r2SCAN predicts that NiSb<sub>4</sub>Sr<sub>3</sub>Zn<sub>2</sub> [#2] has a volume of 27.1 Å³ per atom.

r2SCAN predicts that MoFe2B4 [Immm] has a bulk modulus B of 261 GPa.

HSE06 predicts that FeNaO<sub>2</sub> [#152] has a magnetic moment per atom of 0.00 Bohr magnetons per atom. In the lab, FeNaO2 (R-3m) shows a saturation moment per atom of 1.25 μB (in a saturating field, pulsed-field magnetization to 25 T).

r2SCAN+U predicts that Fe<sub>2</sub>MoO<sub>5</sub> [#11] has an energy lowering from the trial's own spin structure to the most stable one found, whether collinear or non-collinear of 16.2 meV per magnetic atom, an energy gain of noncollinear order at fixed geometry of 12.8 meV per magnetic atom, a relative spin angle θ for the closest neighbors that are not collinear of 6 °, an energy gain of noncollinear order over the lowest collinear state of 10.5 meV per magnetic atom, a noncoplanar energy gain ΔE vs. the lowest collinear or coplanar spin arrangement of 0.0 meV per magnetic atom and a stabilisation of the most favourable collinear or non-collinear magnetic structure with respect to FM of 237 meV per magnetic atom.

r2SCAN+rVV10 predicts that LaNbV2Se5 [P1] has an E<sub>f</sub> of -1.36 eV per atom.

r2SCAN+U predicts that CaCrO3 [P4/mbm] has a current spin polarization along the optimal direction of 0.00 %, a maximum altermagnetic splitting ΔE<sub>max</sub> of 0.00 eV, a mean altermagnetic band splitting of 0.000 eV and a stabilization energy of the best altermagnetic state over the best non-altermagnetic state of -67.1 meV per magnetic atom.

r2SCAN predicts that NbO<sub>6</sub>RuSr<sub>2</sub> [#98] has an E<sub>f</sub> of -2.67 eV per atom.

r2SCAN+U predicts that InTiO3 [Cmc21] has a volume of 14.4 Å³ per atom.

r2SCAN+rVV10 gives CdMn<sub>3</sub>S<sub>4</sub> [#156] a D<sub>calc</sub> of 3.81 g/cc, an energy above the lowest-energy combination of other phases of 16 meV per atom and a cohesive energy of 4.01 eV per atom.

r2SCAN predicts that C<sub>2</sub>Mn<sub>2</sub>Nb [#166] has a D<sub>calc</sub> of 6.92 g/cc, an energy above the lowest-energy combination of other phases of 71 meV per atom, a cohesive energy of 5.86 eV per atom and a DOS at E<sub>F</sub> of 0.25 per eV per atom.

r2SCAN predicts that NaSrVO4 [Cmcm] has an E<sub>f</sub> of -2.81 eV per atom.

r2SCAN+U+rVV10 gives CrSnF7 [P21] (remark: the magnetic order is undecided) a magnetic moment per atom of 0.33 Bohr magnetons per atom.

r2SCAN+rVV10 predicts that LaCo2As3 [C2/c] has a theoretical band-gap energy of 0.00 eV.

r2SCAN gives MnSi<sub>2</sub>Zr [#71] an E<sub>f</sub> of -0.65 eV per atom.

r2SCAN+U+rVV10 predicts that CoF<sub>4</sub>Sn [#14] has a magnetic moment per atom of 0.00 Bohr magnetons per atom.

r2SCAN+DMFT at 600 K, paramagnetic predicts that H<sub>2</sub>MnN<sub>6</sub>V<sub>11</sub> [#8] (double counting: following, bands: r2scan, kelvin: 600) has a theoretical paramagnetic-phase band gap from dynamical mean-field theory of 0.0 eV.

r2SCAN+U predicts that LuO<sub>3</sub>V [#62] has an E<sub>f</sub> of -3.25 eV per atom.

r2SCAN predicts that K<sub>4</sub>LiN<sub>3</sub>Sn<sub>2</sub> [#1] has a largest site-resolved magnetic moment of 0.33 μB, a saturation magnetization of 0.00 T and an energy advantage of parallel spin alignment over the best alternative arrangement of -33 meV per magnetic atom.

r2SCAN gives Cu<sub>3</sub>InO<sub>6</sub> [#166] a volume of 10.5 Å³ per atom.

r2SCAN predicts that tetragonal FeGaMn<sub>2</sub> has a largest site-resolved magnetic moment of 3.68 μB, a saturation magnetization of 0.22 T and a magnitude of the spin polarisation of the Fermi-level density of states of 42 %. Experiment gives FeGaMn2 (tetragonal Heusler (D0_22-type), I4/mmm) a saturation moment per atom of 0.1775 μB (5 K, magnetometry).

r2SCAN gives Sc3O4 [Cc] a volume of 12.8 Å³ per atom.

r2SCAN+rVV10 predicts that CrN<sub>5</sub>P<sub>2</sub> [#129] has a largest site-resolved magnetic moment of 0.86 μB, a saturation magnetization of 0.00 T and an energy advantage of parallel spin alignment over the best alternative arrangement of -9 meV per magnetic atom.

r2SCAN+DMFT on the frontier bands at 600 K, paramagnetic predicts that Na<sub>2</sub>NbSe<sub>3</sub> [#193] (bands: r2scan, kelvin: 600) has a theoretical electronic gap of the paramagnetic phase from dynamical mean-field theory applied to the frontier bands of 0.0 eV and a single-axis long-lived local moment of the paramagnetic phase with the frontier bands treated in DMFT of 0.7 μB.

r2SCAN predicts that Sr2MoOS3 [P4/mmm] (remark: the magnetic order is undecided) has a largest site-resolved magnetic moment of 1.21 μB, a saturation magnetization of 0.00 T and a magnitude of the spin polarisation of the Fermi-level density of states of 2 %.

r2SCAN+U predicts that NiO<sub>4</sub>RhZn [#74] has a shear modulus of 61 GPa and an elastic modulus (E) of 165 GPa.

r2SCAN predicts that LaNbO<sub>3</sub> [#127] has a largest site-resolved magnetic moment of 0.48 μB, a saturation magnetization of 0.00 T, a magnitude of the spin polarisation of the Fermi-level density of states of 0.00 % and an energy advantage of parallel spin alignment over the best alternative arrangement of -26 meV per magnetic atom.

r2SCAN predicts that Fe<sub>3</sub>GaGe<sub>2</sub>Sc<sub>3</sub> [#189] has a bulk modulus B of 107 GPa.

r2SCAN predicts that ZnGaAsPo [R3m] has a volume of 26.9 Å³ per atom.

r2SCAN gives MnN<sub>3</sub>V<sub>5</sub> [#8] a bulk modulus B of 238 GPa.

r2SCAN gives FeCo2B [Pnma] a bulk modulus B of 233 GPa.

r2SCAN+rVV10 gives Ge<sub>2</sub>MoS<sub>7</sub> [#5] a magnetic moment per atom of 0.00 Bohr magnetons per atom.

HSE06 gives AgAuCs<sub>2</sub> [#225] a theoretical band-gap energy of 0.25 eV.